Computed values

Formula, Symmetry, observed, Functional, Result
AlCaLi2LuMgN4, "P21/c, #14", -, PBE0, calculated smallest direct gap 3.58 eV; calculated band-gap energy (incl. SOC) 3.55 eV; mass per unit volume 4.96 g/cm3; energy relative to competing phases 35 meV atom⁻¹
CuLiO2, "P21/c, #14", -, r2SCAN+U+rVV10, calculated smallest direct gap 1.31 eV
KS5Sc3, "Pnma, #62", -, HSE06, calculated smallest direct gap 2.05 eV
CuGa2HO4, "Pmn21, #31", -, HSE06, calculated smallest direct gap 2.96 eV
FeTaO4, I41md, -, r2SCAN+U, calculated smallest direct gap 2.60 eV
HfMgSe3, "Fddd, #70", -, HSE06, calculated smallest direct gap 1.75 eV
F4La2LiO8Ta2Y, "C2/c, #15", -, HSE06, calculated smallest direct gap 6.20 eV
BiNa3O4, "P2/c, #13", "band gap = 2.61 eV (monoclinic, powder)", HSE06, calculated smallest direct gap 2.75 eV; calculated band-gap energy (incl. SOC) 2.64 eV
MgNa2O4Si, "Pc, #7", -, HSE06, calculated smallest direct gap 5.69 eV; mass per unit volume 2.66 g/cm3; energy relative to competing phases -17 meV atom⁻¹
Cu5KS3, "Cmcm, #63", -, HSE06, calculated smallest direct gap 1.72 eV
CaFe2O4-type BaLa2O4, -, -, HSE06, calculated smallest direct gap 4.62 eV
CuO3Ta, "C2/m, #12", "CuO3Ta (R-3c): band gap = 2.23 eV (powder, diffuse reflectance)", HSE06, calculated smallest direct gap 3.05 eV; calculated band-gap energy (incl. SOC) 2.95 eV; mass per unit volume 6.87 g/cm3; energy relative to competing phases 8 meV atom⁻¹
Bi3Ca2F20K3Sr2, "Cmmm, #65", -, HSE06, calculated smallest direct gap 6.08 eV
Hf8O13Se3, P1, -, HSE06, calculated smallest direct gap 3.45 eV
Ga2S5Zn2, "P1, #1", -, r2SCAN, calculated smallest direct gap 2.12 eV
alpha-quartz GeO2, P3121, "band gap = 6.6 eV (hexagonal, quartz type), density = 4.228 g/cm³ (hexagonal, α-quartz type)", HSEsol, calculated smallest direct gap 5.64 eV; calculated band-gap energy (incl. SOC) 5.56 eV; mass per unit volume 4.27 g/cm3; energy relative to competing phases 78 meV atom⁻¹
InN, "P42/mnm, #136", InN (P63mc): band gap = 0.7 eV (approximate), HSE06, calculated smallest direct gap 0.82 eV; calculated band-gap energy (incl. SOC) 0.82 eV
N4Sn2Zr, "Imma, #74", -, HSE06, calculated smallest direct gap 1.60 eV; calculated band-gap energy (incl. SOC) 1.60 eV
GaIn2Te3, "C2/m, #12", -, HSE06, calculated smallest direct gap 1.95 eV; calculated band-gap energy (incl. SOC) 1.71 eV; mass per unit volume 5.06 g/cm3; energy relative to competing phases 20 meV atom⁻¹
Pb2ZrO4, P42/mbc, -, HSE06, calculated smallest direct gap 3.41 eV; calculated band-gap energy (incl. SOC) 3.25 eV; mass per unit volume 7.36 g/cm3; energy relative to competing phases 11 meV atom⁻¹
AgF6GeNa, "Pnn2, #34", -, HSE06, calculated smallest direct gap 5.00 eV; calculated band-gap energy (incl. SOC) 4.87 eV; mass per unit volume 3.57 g/cm3; energy relative to competing phases 14 meV atom⁻¹
Ga2Mg3O18Te4, "P321, #150", -, r2SCANh, calculated smallest direct gap 3.10 eV; calculated band-gap energy (incl. SOC) 3.05 eV; mass per unit volume 5.75 g/cm3; energy relative to competing phases 41 meV atom⁻¹
Zn4O(BO3)2, F4132, -, HSE06, calculated smallest direct gap 3.81 eV
FeRuSiTi, "F-43m, #216", -, HSE06, calculated smallest direct gap 1.77 eV; calculated band-gap energy (incl. SOC) 1.36 eV